Computed values

[r²SCAN] BaPdF5 [Immm], +1% biaxial strain in the (001) plane: lattice constant a = 4.434 Å, lattice constant b = 6.782 Å, lattice constant c = 8.920 Å, density = 4.194 g/cm³, mean distance to the nearest neighbour = 2.070 Å, shortest distance from Ba to its first shell of neighbours = 2.524 Å
[B1WC] CSe2 [Pnma]: computed band gap = 3.38 eV
[optPBE-vdW] tetragonal VLaS4 [I41/a]: mean electron effective mass = 1.76 electron masses
[EV93] OCl2 [I41/amd], at 1 GPa (remark: doubtful): hole mass (harmonic mean over directions) = 3.032 m_e
[HSE] rhombohedral B3N2As [R32], -0.75% (0001) biaxial strain: computed band gap = 1.83 eV
[PET-OMat-S (machine-learned potential)] tetragonal Pt4TaLa2Si3 [P-4m2]: formation energy = -1.00 eV per atom
[BEEF-vdW] orthorhombic CuLaBaS2Se [Cmcm], under biaxial strain of +3% in the (100) plane, other dimensions fixed: computed smallest direct gap = 1.491 eV
[rev-vdW-DF2] MoClI3 [P63mc], on the lattice of HfClI3: net magnetic moment = 0.40 μB per atom
[SevenNet-0 (machine-learned potential)] rhombohedral ordered PbS0.5Se0.25Te0.25 [R-3m], R-3m ordered phase, 20% dissimilar pairs: elastic Debye temperature = 173.7 K
[BEEF-vdW] orthorhombic CaCs2ClI3 [Immm]: computed smallest direct gap = 4.028 eV
[r2SCAN+D3(BJ)] tetragonal Na2BeF4 [I-42m]: hole mass (harmonic mean over directions) = 4.211 m_e
[HSE12] t-HfO2, uniaxially strained by +1.6% along [110]: computed smallest direct gap = 6.819 eV [experiment: unstrained HfO2 (phase not stated): smallest direct gap = 5.9 eV]
[WC] orthorhombic Ga2Ti [Cmmm]: computed band gap = 0.00 eV
[GGA-PBEsol] Tl-2212 (Tl2Cu2CaBa2O8), uniaxially strained by +2.4% along [100]: volume = 14.6 Å³ per atom [experiment: unstrained Tl2Cu2CaBa2O8 (I4/mmm): volume = 14.52 Å³/atom (diffraction)]
[r²SCAN] tetragonal CoRuSc4 [I422], at 4 GPa: density of states within about 0.2 eV of the Fermi level = 0.906 states/eV per atom
[r2SCAN+D3(BJ)] HfTaSnS6 [P3m1]: density of states within about 0.2 eV of the Fermi level = 0.251 states/eV per atom
[GGA-PBEsol] trigonal ZnCd2Mg3Se6 [P3m1] (remark: without LO-TO splitting): highest zone-center phonon frequency = 314 cm⁻¹
[TPSSh] Fe4Si3Ge3 [C222]: computed smallest direct gap = 0.666 eV
[MACE-MPA-0 (machine-learned potential)] tetragonal SnFeMn2 [P4/mmm]: lowest optical phonon at the zone centre (negative if imaginary) = 123.8 cm⁻¹
[HSE] Cd3S2Se [R3m] (remark: doubtful: it includes the strain energy of another functional's geometry): formation energy = -0.77 eV per atom
[PET-OMat-S (machine-learned potential)] RbCaH3 [Pm-3m], +1.6% biaxial strain in the (001) plane: volume = 19.2 Å³ per atom [experiment: unstrained RbCaH3 (Pm-3m): volume = 18.80 Å³/atom (diffraction)]
[r²SCAN] monoclinic AuAg2RbS2 [C2/c]: mean electron effective mass = 0.43 electron masses
[r²SCAN] MgBi2O6 [P-31m] (remark: doubtful): hole mass (harmonic mean over directions) = 3.672 m_e
[MS-B86bl] monoclinic Nb2CaO6 [C2/m]: computed smallest direct gap = 4.049 eV